Calculated properties

bismuthinite (Bi$_{2}$S$_{3}$)
functional: rev-vdW-DF2
electron effective mass: 0.50 m0
measured: electron mass = 0.76 m_e (polycrystal, 3.4e+19 carriers per cm³, 295 K)

hexagonal NbLaB$_{4}$ (P6/mmm)
functional: DFT-PBEsol
elastic tensor component C$_{33}$: 407.6 GPa
elastic tensor component C$_{44}$: 203.2 GPa
Poisson's ratio ν$_{H}$ in the Hill approximation: 0.129
aggregate compressional wave velocity V$_{P}$: 8.287 km s⁻¹
polycrystalline transverse sound velocity: 5.411 km s⁻¹
Debye characteristic temperature from elastic data: 795.1 K

monoclinic C$_{3}$H$_{5}$AuClN (P2$_{1}$/m), P = 2 GPa
functional: r²SCAN+D3(BJ)
ΔV/V$_{0}$: -11.03 %

CO2-III (Cmce)
functional: HSE06+D3
computed band-gap energy: 8.34 eV

CdMnSSe (Pmm2), spins alternating (110) planes
functional: DFT-PBEsol
maximum spin magnetic moment on a single atom: 3.988 μB
energy relative to the FM-initialized state: -263.1 meV per Mn atom

monoclinic Ga$_{2}$ScY$_{3}$Se$_{6}$ (Cm), +1.6% (100) biaxial strain, out-of-plane dimension fixed
functional: DFT (r2SCAN)
mean nearest-neighbor separation: 2.837 angstrom
shortest Ga–X distance (X in the first shell): 2.927 angstrom
first-shell Ga bond distance (max.): 3.451 angstrom

rhombohedral NdHI$_{2}$ (R3m)
functional: rVV10
remark: not the ground state
theoretical density: 5.752 g/cm^3
mean nearest-neighbor separation: 2.819 angstrom
unit-cell edge length a: 4.156 angstrom
c-axis length: 23.11 angstrom
average of the 3 shortest interatomic distances from the Nd site: 2.399 angstrom

tetragonal Al$_{5}$Co$_{4}$Ir (P4/mmm)
functional: hybrid DFT (HSE06)
computed band-gap energy: 0.00 eV